PBEsol+DMFT run on Cd₂MnO₃ (P6₃mc) (remark: not the ground state) finished: maximum PM-phase persistent d-shell moment = 4.826 Bohr magnetons, highest instantaneous on-site magnetic moment of the d electrons = 4.843 Bohr magnetons
r²SCAN run on Cs₃RbAu₂P₂ (Pm), (001) in-plane biaxial strain of -3% finished: softest optical mode frequency at q = 0 (negative if unstable) = 39.19 cm⁻¹
HSE06 run on TiAl3-type Pd₃In (I4/mmm), +0.75% [110] uniaxial strain finished: volume = 16.1 Å^3/atom
PET-MAD-S 1.6 (machine-learned potential) run on tetragonal perovskite potassium niobate, -4.5% [001] uniaxial strain finished: volume = 12.7 Å^3/atom; vs experiment: unstrained KNbO3 (P4mm): volume 12.98 Å³/atom (diffraction)
PBEsol run on aluminum vanadate (Cmcm) finished: reciprocal of the direction-averaged inverse hole effective mass = 1.871 mₑ, GH = 70.16 GPa, isotropic Young's modulus in the Voigt–Reuss–Hill (VRH) scheme = 174.6 GPa, maximum zone-centre phonon frequency ω_max of the modelled cell = 978.6 cm⁻¹, Poisson's ratio (Voigt–Reuss–Hill average) = 0.244, polycrystalline longitudinal elastic wave velocity vl = 7.551 km s⁻¹
HSE06 run on BaPt3Ni2 (P6/mmm) finished: N(E) within ~0.2 eV of EF = 0.617 states/eV per atom
SevenNet-0 (machine-learned potential) run on LaAuPd₂ (R3m) finished: elastic constant C44 = 13.56 GPa, Poisson's ratio (Voigt–Reuss–Hill average) = 0.407, polycrystalline longitudinal elastic wave velocity vl = 3.123 km s⁻¹, speed of sound (shear waves, polycrystal) = 1.238 km s⁻¹, θD from elastic constants = 149.6 K
r²SCAN run on In₄Ga₂P₅As (P3m1) finished: reciprocal of the direction-averaged inverse hole effective mass = 0.196 mₑ
rev-vdW-DF2 run on SnSi₃ (Cm) (remark: doubtful: it includes the strain energy of another functional's geometry) finished: formation enthalpy = 0.13 eV per atom
PBEsol+D3(BJ) run on CdZn3SSe3 (P3m1), on the lattice of MgZn3SSe3 finished: calculated smallest valence-to-conduction band gap at the same k-point = 0.818 eV
PBEsol run on Fe₆Pt₄NiPd (I4/mmm) finished: N(E) within ~0.4 eV of EF = 0.768 states/eV per atom, DOS spin polarization near EF = -37.19 %, GH = 105.8 GPa, isotropic Young's modulus in the Voigt–Reuss–Hill (VRH) scheme = 274.1 GPa, maximum zone-centre phonon frequency ω_max of the modelled cell = 268.6 cm⁻¹, maximum spin magnetic moment on a single atom = 2.859 Bohr magnetons
AM05 run on MnSn (P2₁3) finished: N(E) within ~0.2 eV of EF = 0.927 states/eV per atom, DOS spin polarization near EF = -51.93 %, maximum spin magnetic moment on a single atom = 3.166 Bohr magnetons
PBEsol run on LiRuCl6 (R-3) (remark: not the ground state) finished: net spin moment = 0.35 μB per atom
DD-r2SCANH run on fergusonite lutetium niobate, uniaxial ε_[100] = +2.4%, ε⊥ = 0 finished: calculated band gap = 6.13 eV
PBEsol run on ScVF₆ (Fm3̄m) finished: volume = 15.2 Å^3/atom
HSE06 run on Lu₂ScInO (P4/mmm) finished: N(E) within ~0.2 eV of EF = 0.625 states/eV per atom